Compound  Space group  experiment  Theory  Average volume per atom [Å³ per atom]
KSbO3-type Ir₃La₃O₁₁  -  volume 12.60 Å³/atom (diffraction)  r2SCAN  12.6
ThCe₂B₆C₃  No. 166  -  r2SCAN  12.0
MoVKO₆  No. 62  -  r2SCAN  14.3
Sn₈Ba₃Li₄  No. 12  -  r2SCAN+rVV10  28.0
Nb2PdTe6  C2/m  -  vdW-DF-cx  25.4
AlGaBaS₄  No. 125  -  r2SCAN  26.0
sulvanite-type copper vanadium selenide  -  -  HSE06  22.7
Zn₈Ge₃Si₄CP₁₆  No. 82  -  r2SCANh  18.6
GaW₃₁  No. 225  -  r2SCAN  15.9
Mo₂NbB₄  No. 71  -  r2SCAN  9.8
Nb2Se9  P-1  -  r2SCAN+rVV10  26.0
Mg2HgZnS4  I-42m  -  r2SCAN+rVV10  22.3